{"formula": "sodium hydride (NaH)", "sg": "Fm-3m, #225", "case": "biaxially strained by +1% in the (001) plane", "xc": "SCAN", "strain energy per atom [meV per atom]": 0.331, "half-trace of the in-plane stress tensor (compression negative) [GPa]": 0.537}
{"formula": "BaCo2Bi2O", "sg": "P4/mmm", "xc": "GGA-PBE", "lattice parameter a [Å]": 3.835, "unit cell dimension c [Å]": 9.234, "calculated density [g/cm^3]": 8.428, "⟨dNN⟩ [Å]": 2.525, "shortest bond length from Co to its first coordination sphere [Å]": 1.917, "longest center-to-vertex distance in the Co coordination polyhedron [Å]": 1.917}
{"formula": "tellurium (Te)", "sg": "Pm-3m, #221", "case": "biaxially strained by +1.5% in the (110) plane", "experiment": "unstrained Te (hcp): density 6240 kg/m³", "xc": "GGA-PBEsol", "calculated density [g/cm^3]": 6.720, "⟨dNN⟩ [Å]": 3.141, "shortest bond length from Te to its first coordination sphere [Å]": 3.141, "longest center-to-vertex distance in the Te coordination polyhedron [Å]": 3.199, "out-of-plane strain ε⊥ for the (110) orientation [%]": -2.205}
{"formula": "HfPtS4", "sg": "P2/m, #10", "case": "-1.6% uniaxial deformation along [001]", "xc": "PBE+D3(BJ)", "orientationally averaged effective hole mass (harmonic average) [m0]": 0.537, "strain energy per atom [meV per atom]": 1.565, "σ (uniaxial, tension positive) [GPa]": -1.480}
{"formula": "Al6P5N", "sg": "P31m, #157", "case": "biaxially strained by -1.2% in the (0001) plane", "xc": "HSE06@PBE", "calculated bandgap energy [eV]": 2.21}
{"formula": "PbSn2SSe2", "sg": "P-3m1, #164", "xc": "RPBE", "remark": "without LO-TO splitting", "ω_max(Γ) [cm^-1]": 189}
{"formula": "ordered Si0.5Ge0.5", "sg": "Pmma, #51", "xc": "LDA", "shear sound speed (polycrystalline) [km s⁻¹]": 3.886, "Debye characteristic temperature from elastic data [K]": 466.4}
{"formula": "LiHgO", "sg": "C2/c, #15", "case": "at 2.5 GPa", "xc": "optB88-vdW", "atomic volume [A^3/atom]": 14.3}
{"formula": "Zn5Ge", "sg": "R32", "case": "+2.25% biaxial strain in the (0001) plane, other dimensions held", "xc": "GGA-PBE", "density of electronic states g(E) within roughly 0.2 eV on either side of the Fermi level [states/eV per atom]": 0.247, "half-trace of the in-plane stress tensor (compression negative) [GPa]": 3.545}
{"formula": "WTeO6", "sg": "P4cc, #103", "case": "at 2.5 GPa", "xc": "HSE06@PBE", "calculated bandgap energy [eV]": 1.97}
{"formula": "YGa2AlO6", "sg": "R3, #146", "xc": "MACE-MPA-0+D3(BJ) (machine-learned potential)", "atomic volume [A^3/atom]": 10.4}
{"formula": "silver hydrogen fluoride (AgHF2)", "sg": "R-3m, #166", "xc": "r²SCAN", "elastic stiffness constant C33 [GPa]": 71.64, "elastic stiffness constant C44 [GPa]": 2.32, "polycrystalline Poisson's ratio ν (Hill average)": 0.479, "polycrystalline longitudinal sound velocity [km s⁻¹]": 3.315, "shear sound speed (polycrystalline) [km s⁻¹]": 0.669, "Debye characteristic temperature from elastic data [K]": 94.53}
{"formula": "B2 TaRu", "sg": "Pm-3m, #221", "xc": "vdW-DF-cx", "heat of formation [eV/atom]": -0.25}
{"formula": "CoPdGe2", "sg": "P21, #4", "case": "biaxially strained by -3% in the (001) plane", "xc": "GGA-PBEsol", "density of electronic states g(E) within roughly 0.2 eV on either side of the Fermi level [states/eV per atom]": 0.509, "strain energy per atom [meV per atom]": 7.865, "half-trace of the in-plane stress tensor (compression negative) [GPa]": -2.856}
{"formula": "Hf2Ge2PI", "sg": "P4mm, #99", "case": "lattice fixed to that of Hf2Si2PI", "xc": "optB86b-vdW", "remark": "doubtful", "density of electronic states g(E) within roughly 0.2 eV on either side of the Fermi level [states/eV per atom]": 0.173}
{"formula": "Mn3SSe2", "sg": "C2/m, #12", "xc": "GGA-PBE", "net spin moment [Bohr magnetons per atom]": 0.00}
{"formula": "La3Ti2N3O4", "sg": "I-4m2, #119", "case": "biaxially strained by -4.5% in the (001) plane", "xc": "PBE0", "calculated bandgap energy [eV]": 3.06}
{"formula": "SrTiO2", "sg": "R3m, #160", "xc": "MACE-MPA-0 (machine-learned potential)", "elastic stiffness constant C44 [GPa]": 32.70, "polycrystalline Poisson's ratio ν (Hill average)": 0.334, "polycrystalline longitudinal sound velocity [km s⁻¹]": 5.378, "shear sound speed (polycrystalline) [km s⁻¹]": 2.683, "Debye characteristic temperature from elastic data [K]": 350.2}
{"formula": "4H-elemental silver", "sg": "P63/mmc, #194", "experiment": "volume 18.04 Å³/atom (diffraction)", "xc": "r2SCAN+D3(BJ)", "atomic volume [A^3/atom]": 16.9}
{"formula": "YAl2GaN4", "sg": "Cmmm, #65", "case": "biaxially strained by +4.5% in the (010) plane", "xc": "GGA-PBE", "electron effective mass m* [m0]": 0.18}
{"formula": "MnCoPtNi", "sg": "Pmmm, #47", "xc": "PET-OMat-S (machine-learned potential)", "bulk modulus B0 [GPa]": 119}
{"formula": "NbMoSSe3", "sg": "P3m1", "xc": "GFN1-xTB (tight binding)", "atomic volume [A^3/atom]": 18.2}
{"formula": "MoNi2Sn", "sg": "Fm-3m, #225", "case": "biaxially strained by +0.5% in the (001) plane", "xc": "LDA (VWN)", "density of electronic states g(E) within roughly 0.2 eV on either side of the Fermi level [states/eV per atom]": 1.302, "mean magnitude of the group velocity on the Fermi surface [10⁵ m/s]": 2.222, "spin polarization near the Fermi level [%]": 19.87, "maximum site-projected spin moment [μB]": 0.397}
{"formula": "W3MoS8", "sg": "P-6m2", "case": "+0.5% uniaxial strain along [1-100]", "xc": "GFN1-xTB (tight binding)", "atomic volume [A^3/atom]": 17.2}